DFT results

Ba2SeSI2 (space group C2) was studied in PBEsol, where its average volume per atom equals 36.3 A^3/atom.
Within PBEsol, As2AuCu5 (space group I4/mmm) is found to have an average volume per atom of 23.7 A^3/atom.
Within r2SCAN, Be2ZnHgS4 (space group P-42m) (-0.5% biaxial strain in the (001) plane) is found to have an average volume per atom of 18.1 A^3/atom.
Within MACE-MPA-0+D3(BJ) (machine-learned potential), ordered InSe0.5S0.5 (space group P3m1) is found to have an average volume per atom of 28.7 A^3/atom.
Within PBEsol, Al3PAsSb (space group P3m1) (+2.4% biaxial strain in the (11-20) plane) is found to have an average volume per atom of 24.9 A^3/atom.
Na2O6TeTi (space group Fm-3m) was studied in mBEEF, where its average volume per atom equals 11.2 A^3/atom.
CaGa3 (space group Pm-3m) was studied in PBEsol, where its average volume per atom equals 19.3 A^3/atom.
Au2HgPbTe4 (space group I-42m) was studied in MACE-MPA-0 (machine-learned potential), where its average volume per atom equals 35.8 A^3/atom.
Within HSE06, Ca2NiPd (space group Immm) is found to have an average volume per atom of 21.2 A^3/atom.
AlBaHfIr (space group F-43m) was studied in vdW-DF3-opt1, where its average volume per atom equals 20.3 A^3/atom.
Within MS-B86bl, C3MoNbTa (space group P-3m1) is found to have an average volume per atom of 10.9 A^3/atom.
AuCrSe2 (space group R3m) was studied in PBEsol, where its average volume per atom equals 20.1 A^3/atom.
N2O (space group Pnma) was studied in LDA, where its average volume per atom equals 12.7 A^3/atom.
Within PET-OMAD-S (machine-learned potential), ordered Ga0.25In0.75As (space group P2/m) (at 1.5 GPa) is found to have an average volume per atom of 21.6 A^3/atom.
Al2BrITe2 (space group P1) was studied in HSE06+D3(BJ), where its average volume per atom equals 33.3 A^3/atom.
Within LDA, CsS3V (space group C222_1) is found to have an average volume per atom of 22.9 A^3/atom.
Hg3Se2Te2Zn (space group Pmm2) was studied in AM05, where its average volume per atom equals 29.7 A^3/atom.
AgScZr2 (space group P4mm) was studied in MS0, where its average volume per atom equals 21.7 A^3/atom.
Within rev-vdW-DF2, O1-NiO2 (space group P-3m1) (+0.75% uniaxial strain along [1-100]) is found to have an average volume per atom of 9.9 A^3/atom.
Within r2SCAN, GeTiZn (space group P-6m2) is found to have an average volume per atom of 15.2 A^3/atom.
Within PBEsol, BGa3Ti2 (space group Imm2) is found to have an average volume per atom of 13.8 A^3/atom.
Within PBEsol, face-centered cubic Ru is found to have an average volume per atom of 13.4 A^3/atom. In the lab, Ru (P63/mmc) shows a volume of 13.55 Å³/atom (diffraction).
Within r2SCAN, Al2Zr (space group P6/mmm) is found to have an average volume per atom of 17.9 A^3/atom.
AlNi6Zr (space group P4/mmm) was studied in EAM (force field), where its average volume per atom equals 12.5 A^3/atom.